Calculated properties

Q: What does DFT (PBEsol) give for B20 nickel monosilicide(001) surface (4.5 Å thick layer)?
A: The E_surf is 1.18 J/m2.

Task: estimate the PBE+U result for the (11-20) surface of PtCoO2 (space group R-3m) (4.2 Å film).
Answer: work function 4.52 eV

Q: What does r2SCAN meta-GGA give for Ca1 Mg5 O12 W2 (space group P1̄, no. 2)?
A: The mean Mg–neighbor distance (6 nearest neighbors) is 2.194 Å.

Task: estimate the DFT (PBE) result for Ge1 O12 Si4 Sn1 (space group C2, no. 5) (remark: doubtful: it includes the strain energy of another functional's geometry).
Answer: ΔH_f -2.33 eV/atom

Q: What does r2SCAN meta-GGA give for O6 Sr2 Ti1 Zr1 (space group Pmm2, no. 25) (remark: doubtful: it includes the strain energy of another functional's geometry)?
A: The ΔH_f is -3.52 eV/atom.

Task: estimate the r2SCAN+rVV10 result for a Ge-for-In substitution in Ga1 Hg1 In1 Te4 (space group I4̄, no. 82) (site fraction 1/5) (remark: doubtful: it includes the strain energy of another functional's geometry).
Answer: substitution energy E_sub 1.55 eV

Task: estimate the LAK result for the (11-20) surface of h-ScN (space group P63/mmc) (9.2 Å film).
Answer: ionization energy 3.27 eV

Q: What does DFT (PBEsol) give for 3C-silicon carbide(110) surface (space group F4̄3m, no. 216) (film thickness: 4.6 Å, termination: H)?
A: The E_surf with the bulk solid and H₂ molecules as reference states is -0.033 J/m2.

Task: estimate the DFT-LDA result for the (010) face of NaNO₂ (sodium nitrite) (space group Imm2, no. 44) (8.1 Å thick layer).
Answer: E_surf 0.54 J/m2

Q: What does DFT (PBE) give for Ir1 O4 W1 (space group Cmmm, no. 65)?
A: The ΔH_f is -1.36 eV/atom.

Task: estimate the DFT (PBE) result for monoclinic gallium oxide(100) surface (6.1 Å thick layer).
Answer: electron affinity 4.97 eV
Measurements on it find an electron affinity of 4 eV (single crystal, (100) face, photoemission spectroscopy).

Task: estimate the DFT (PBE) result for Ag1 Mn2 Ni1(110) surface (space group P4/mmm, no. 123) (8.1 Å thick layer).
Answer: work function 4.26 eV

Task: estimate the r2SCAN+D3(BJ) result for Nb2W2S5Te3 (space group Pm) (remark: doubtful: the average over energy may be far from the value at the Fermi level itself, and can even change the other way).
Answer: average DOS within approximately ±0.4 eV of the Fermi level 0.327 states/eV per atom

Task: estimate the PET-MAD-S 1.6 (machine-learned potential) result for ThSc3 (space group Pm-3m).
Answer: average volume per atom 26.7 Å³/atom

Task: estimate the rSCAN result for As1 O6 Sb3 (space group P2₁, no. 4).
Answer: m_e* 1.07 m0

Task: estimate the BLYP+D3 result for Bi2 Sb2 Se3 Te3 (space group R3m, no. 160).
Answer: calculated width of the largest electronic gap close to E_F 0.305 eV and calculated energy gap between occupied and unoccupied states 0.305 eV

Q: What does DFT (PBE) give for the (110) surface of Li2IrGa (space group F-43m) (4.2 Å film)?
A: The work function is 3.43 eV.

Task: estimate the PET-OMat-S (machine-learned potential) result for Mn4CoIr3Si4 (space group Pm).
Answer: ΔH_f -0.52 eV/atom

Q: What does DFT (PBE) give for S1 Se3 Sr4 (space group Pm3̄m, no. 221)?
A: The ρ_calc is 4.224 g cm⁻³, the ⟨d_NN⟩ is 3.122 Å, the cell parameter a is 6.245 Å, the mean S–neighbor distance (6 nearest neighbors) is 3.122 Å and the mean Se–neighbor distance (6 nearest neighbors) is 3.122 Å.

Task: estimate the optB86b-vdW result for a neutral O monovacancy (site 3 of 3) in Ta₂O₅ (tantalum pentoxide) (space group Cmmm, no. 65) (calculated in a cell of 28 atoms).
Answer: calculated width of the largest electronic gap close to E_F 1.184 eV and calculated energy gap between occupied and unoccupied states 0.975 eV
In the lab, undoped Ta2O5 (Amm2) shows a band gap of 4.0 eV (powder, diffuse reflectance).

Task: estimate the DFT (PBE) result for Ba substituting for Pb in PbF2 (space group Fm-3m) (1 in 8) (remark: doubtful: it includes the strain energy of another functional's geometry).
Answer: substitution energy E_sub -4.42 eV

Q: What does HSE06 hybrid DFT give for Hf1 O4 Zr1(100) surface (space group I4̄m2, no. 119) (4.0 Å thick layer)?
A: The ionization energy is 8.44 eV.

Q: What does PBE+D3(BJ) give for a Sb-for-P substitution in Pd₃P₂S₈ (palladium thiophosphate) (space group P3̄m1, no. 164) (site fraction 1/4)?
A: The substitution energy E_sub is 1.22 eV.

Task: estimate the rev-vdW-DF2 result for Mo1 Nb1 Se3 Te1 (space group P3m1, no. 156).
Answer: average DOS within approximately ±0.4 eV of the Fermi level 0.477 states/eV per atom